formula, space group, system, measured, functional, remark, result
Sc3CuIn2, P4/mmm, -, -, PBEsol, -, density of states N(E) averaged over approximately E_F ± 0.4 eV 0.796 states/eV per atom; spin polarisation near the Fermi level 1.52 %; largest local magnetic moment (spin contribution) 0.168 Bohr magnetons
As2O2Se, I4/mmm, -, -, PBEsol, -, lowest optical phonon frequency at Γ (imaginary shown as negative) -184.7 cm^-1
Ga4As3Bi, P-43m, -, -, MACE-MPA-0 (machine-learned potential), -, formation energy -0.21 eV per atom
BeCd5Se2Te4, P3m1, -, -, r²SCAN, -, lowest optical phonon frequency at Γ (imaginary shown as negative) 19.96 cm^-1; directionally averaged lattice thermal conductivity κ_L at 300 K 3.194 W m⁻¹ K⁻¹; κ_ph(300 K) perpendicular to the c axis 3.429 W m⁻¹ K⁻¹; orientation-averaged phonon thermal conductivity at 300 K for isotopically pure material 3.240 W m⁻¹ K⁻¹
LiO, P-6m2, under +4.5% shear between [0001] and [11-20], "unstrained LiO (P63/mmc): highest zone-centre phonon 788 cm⁻¹ (powder, Raman)", PBEsol, without LO-TO splitting, highest Γ-point phonon frequency 838 cm^-1
BaMgO2, P3121, -, -, r²SCAN, -, formation energy -2.81 eV per atom
CoPtSi4, P4/mmm, -, -, HSE06, -, largest normal-mode wavenumber at the simulation cell's Brillouin-zone center 451.6 cm^-1
Sn6SiC, P3m1, +0.75% biaxial strain parallel to (0001), -, r²SCAN, -, average volume per atom 28.6 Å^3/atom